First-principles data

[r2SCAN] WCrN2 [R3]: volume = 9.1 Å³/atom
[LDA] HfTaS2Se2 [P2/m], sheet, 1 layer (remark: doubtful: it includes the strain energy of another functional's geometry): formation energy = -1.21 eV/atom
[rev-vdW-DF2] Ge2SSe [Pmc21], sheet, 2 layers: mean distance to the nearest neighbour = 2.480 Å, height between the outermost atoms = 7.999 Å, mean spacing of the layers = 5.373 Å
[MACE-MPA-0 (machine-learned potential)] Si4Ge3C [P-43m]: volume = 18.3 Å³/atom
[PBE0@PBE] CaZnF4 [Cmmm], (010) surface, 3.5 Å film: calculated band gap = 6.70 eV
[PET-MAD-S 1.6 (machine-learned potential)] ordered Sn0.5Ge0.5F2 [P2_1] (remark: doubtful: it includes the strain energy of another functional's geometry): formation energy = -2.29 eV/atom
[LDA] gamma-MoNi3: volume = 11.1 Å³/atom [measured: volume = 11.90 Å³/atom (diffraction)]
[PBE] GeSiO4 [Pmn21], (100) surface, 5.6 Å film: calculated smallest direct gap = 2.847 eV